WC predicts that rutile GeO2 (P42/mnm) (+0.8% uniaxial strain along [100]) has a volume of 9.7 Å³/atom. Measurements on unstrained GeO2 (P42/mnm) find a volume of 9.26 Å³/atom (diffraction).

LDA gives HZO (P4̄m2) (under biaxial strain of +3% in the (100) plane) a mean electronic relative permittivity of 5.205 and a long-wavelength refractive index (mean over directions) of 2.281.

PBEsol gives TlAuBi2 (P4/mmm) a density of 13.05 g/cm³, a mean distance to the nearest neighbour of 3.310 Å, a lattice constant a of 4.762 Å, a lattice constant c of 4.598 Å and a mean distance from the Au site to its 12 nearest neighbours of 3.329 Å.

LDA predicts that a sheet of antimony triiodide (isotropic in-plane strain of -0.8%) has a lowest optical phonon at the zone centre (negative if imaginary) of 29.92 cm⁻¹.

PBEsol gives a sheet of manganese(II) bromide (remark: not the ground state) an ionization energy of 5.77 eV.

Stillinger-Weber (force field) predicts that hexagonal zinc sulfide (shear strain of +1.2% between the [112̄0] and [11̄00] directions) (remark: without LO-TO splitting) has a highest zone-center phonon frequency of 474 cm-1. In the lab, unstrained ZnS (F-43m) shows a highest zone-centre phonon of 277.5 cm⁻¹ (16 K, Raman scattering).

r2SCAN predicts that Zn₄S₃Se (P3m1) has a shear modulus (Hill average) of 33.57 GPa, a Young's modulus (Hill average) of 87.54 GPa, an elastic constant C11 of 121.5 GPa, an elastic constant C12 of 55.71 GPa and an elastic constant C13 of 42.57 GPa.

r2SCAN gives Al₄Cu (Ccce) a density of states within about 0.2 eV of the Fermi level of 0.301 states/eV per atom.

LDA predicts that Ba2SiVS6 (P-3m1) (remark: doubtful) has a spin polarisation near the Fermi level of 85.46 % and a largest spin moment on one atom of 0.918 μB.

PET-OMat-S (machine-learned potential) predicts that TiVO4 (Pc) (-2.25% uniaxial strain along [010]) has an energy relative to the unstrained cell of 2.607 meV/atom and a uniaxial stress, positive in tension of -3.542 GPa.

PBE predicts that half-Heusler ZrNiSn (F-43m) has a volume of 19.4 Å³/atom. Experimentally, it has a volume of 19.04 Å³/atom (diffraction).

SevenNet-0 (machine-learned potential) gives BaSr2Ru3O9 (P4/mmm) a volume of 12.9 Å³/atom.